Q: What does HSE06 give for calcium orthostannate (Ca2SnO4) [Pbam] (+3% biaxial strain in (001), no Poisson relaxation)?
A: The calculated direct gap Eg,dir is 4.316 eV, the E_strained − E_unstrained is 20.92 meV atom⁻¹ and the average in-plane normal stress (+ tensile, − compressive) is 7.970 GPa.
As measured, unstrained Ca2SnO4 (Pbam) has a band gap of 5.05 eV.

Task: estimate the r2SCAN result for Sr4CdHgAs4 [Cm] (+0.5% biaxial strain parallel to (001)).
Answer: calculated direct gap Eg,dir 0.592 eV

Task: estimate the PBE0 result for hexagonal BaBr2 [P-62m].
Answer: calculated direct gap Eg,dir 5.684 eV

Q: What does r2SCAN+SOC give for In3PAs2 [Cmc21]?
A: The calculated direct gap Eg,dir is 0.380 eV.
In the lab, In3PAs2 (alloy, F-43m) shows a band gap of 0.7 eV (0 K, transmission edge and photoluminescence).

Task: estimate the TASK result for CsAcSe2 [P63/mmc] (+1.6% biaxial strain parallel to (11-20)).
Answer: calculated direct gap Eg,dir 4.180 eV

Q: What does rev-vdW-DF2 give for h-boron nitride [P63/mmc]?
A: The calculated direct gap Eg,dir is 4.634 eV.
Experiment gives BN (hexagonal layered, P63/mmc) a smallest direct gap of 6.36 eV (film, 300 K, photocurrent excitation spectroscopy).

Q: What does TASK give for TaNb2N5 [Cmc21]?
A: The calculated direct gap Eg,dir is 1.632 eV.

Q: What does HSE06 give for 8H-zinc sulfide [P63mc]?
A: The calculated direct gap Eg,dir is 3.401 eV.
In the lab, ZnS (P63mc) shows a band gap of 3.83 eV (8H).

Q: What does HSE06 give for FeSi-type RuGe (+1.5% biaxial strain parallel to (111))?
A: The calculated direct gap Eg,dir is 0.694 eV, the E_strained − E_unstrained is 8.428 meV atom⁻¹ and the average in-plane normal stress (+ tensile, − compressive) is 6.243 GPa.
In the lab, unstrained RuGe (B20 cubic, P213) shows a band gap of 0.15 eV (ceramic, electrical resistivity).

Task: estimate the PBEsol0 result for orthorhombic tridymite (SiO2) [C2221] (-1% uniaxial strain along [001]).
Answer: calculated direct gap Eg,dir 8.191 eV
In the lab, unstrained SiO2 (P42/mnm) shows an optical gap of 8.75 eV (single crystal, 290 K, optical absorption threshold).

Q: What does HSE06 give for FrCs4HBr4 [I4/m] (under uniaxial strain of +1.5% in the [100] direction)?
A: The calculated direct gap Eg,dir is 4.071 eV, the E_strained − E_unstrained is 0.525 meV atom⁻¹ and the uniaxial stress (tension positive) is 0.225 GPa.

Task: estimate the HSE06 result for B2Al4P5As [P3m1].
Answer: calculated direct gap Eg,dir 1.502 eV